With DFT (PBEsol), we obtain for GeSb2Se2Te2 [R-3m] (at a pressure of 2 GPa) a lattice parameter a of 4.059 Å, a lattice parameter c of 37.11 Å, a ρ of 6.861 g/cm3, an avg. NN distance rNN of 2.855 Å, a shortest Te nearest-neighbour distance of 2.858 Å and a maximum first-shell bond length around tellurium of 3.058 Å.
Calculations on CdMnSe2 [R-3m] with DFT (PBE) yield a lattice parameter a of 3.941 Å, a lattice parameter c of 19.47 Å, a ρ of 6.188 g/cm3 and an avg. NN distance rNN of 2.761 Å.
With PBE+U, we obtain for Cr2Sr2SiO7 [P21] a lattice parameter a of 5.600 Å, a length of lattice vector b of 7.543 Å, a lattice parameter c of 7.827 Å and a β (conventional cell) of 90.70 degrees.
With PBE+U, we obtain for Eu2Ir6Rh6P7 [P-3] a lattice parameter a of 9.664 Å and a lattice parameter c of 3.897 Å.
Calculations on ZnBeO2 [P3m1] (-1.5% [1-100] uniaxial strain) with DFT (PBE) yield a lattice parameter a of 2.943 Å, a lattice parameter c of 5.024 Å, a ρ of 4.639 g/cm3, an avg. NN distance rNN of 1.724 Å, a shortest Zn nearest-neighbour distance of 1.943 Å and a maximum first-shell bond length around zinc of 1.969 Å.
Calculations on Cd3Pb3S2Se4 [P4mm] (-0.8% isotropic strain within the (110) plane) with DFT (r2SCAN) yield a lattice parameter a of 4.193 Å, a lattice parameter c of 17.25 Å, a ρ of 7.328 g/cm3, an avg. NN distance rNN of 2.766 Å, a shortest Pb nearest-neighbour distance of 2.808 Å and a perpendicular strain ε⊥ along the (110) normal of 0.306 %.
With DFT (LDA), we obtain for Ni2Pd3Co [C2/m] a lattice parameter a of 13.46 Å, a length of lattice vector b of 2.627 Å, a lattice parameter c of 4.413 Å, a ρ of 11.08 g/cm3, an avg. NN distance rNN of 2.554 Å and a β (conventional cell) of 107.8 degrees.
Calculations on Bi2Sn2Ni3 [Cm] (-1% isotropic strain within the (010) plane) with DFT (PBEsol) yield a lattice parameter a of 12.31 Å, a length of lattice vector b of 4.149 Å, a lattice parameter c of 5.322 Å, a ρ of 10.52 g/cm3, an avg. NN distance rNN of 2.616 Å and a shortest Bi nearest-neighbour distance of 2.621 Å.
Calculations on Ta2CuAgO6 [R32] (-1% [0001] uniaxial strain) with DFT (PBEsol) yield a lattice parameter a of 5.333 Å, a lattice parameter c of 13.92 Å, a ρ of 9.146 g/cm3, an avg. NN distance rNN of 2.025 Å, a shortest Ag nearest-neighbour distance of 2.262 Å and a maximum first-shell bond length around silver of 2.262 Å.
With DFT (PBEsol), we obtain for Heusler InCu2La (-1.5% [111] uniaxial strain) a lattice parameter a of 6.767 Å, a ρ of 8.167 g/cm3, an avg. NN distance rNN of 2.871 Å, a shortest In nearest-neighbour distance of 2.853 Å, a maximum first-shell bond length around indium of 2.956 Å and an average strain perpendicular to the loading direction of 0.559 %. Experimentally, unstrained InCu2La (Fm-3m) has a = 6.856 Å (diffraction).
With DFT (r2SCAN), we obtain for Ga2PAs [Pmn21] a lattice parameter a of 3.929 Å, a length of lattice vector b of 7.863 Å, a lattice parameter c of 5.556 Å, a ρ of 4.747 g/cm3 and an avg. NN distance rNN of 2.381 Å.
With DFT (r2SCAN), we obtain for NbTaZrN3 [Imm2] (-1.2% isotropic strain within the (001) plane) a lattice parameter a of 3.108 Å, a length of lattice vector b of 4.388 Å, a lattice parameter c of 9.736 Å, a ρ of 10.18 g/cm3, an avg. NN distance rNN of 2.183 Å and a shortest N nearest-neighbour distance of 2.150 Å.